Calculated properties

crystal  space group  system  method  mean atomic volume [Å³/atom]  expt.
MnFeCoNi2  Pm  1 + 1 superlattice  PBE  11.6  -
ZnCdC2O6  R32  2 + 2 superlattice  SevenNet-l3i5+D3(BJ) (machine-learned potential)  10.6  -
hcp Pd  -  -  PBE  15.4  Pd (Fm-3m): volume = 14.75 Å³/atom (diffraction)
Ti4Al2BiSb  No. 25  2 + 2 superlattice  PBE  18.4  -
4H-ZnS  -  -  PBE+D3(BJ)  19.4  volume = 19.81 Å³/atom (4-layer polytype, diffraction)
ordered Zn0.25Cd0.25Hg0.5S  No. 156  1 + 1 superlattice  PET-OMat-S (machine-learned potential)  25.0  -
HfSnS3Se  No. 156  -  SevenNet-l3i5+D3(BJ) (machine-learned potential)  22.9  -
Fe2Pt3PdNi2  No. 25  -  SevenNet-0 (machine-learned potential)  13.6  -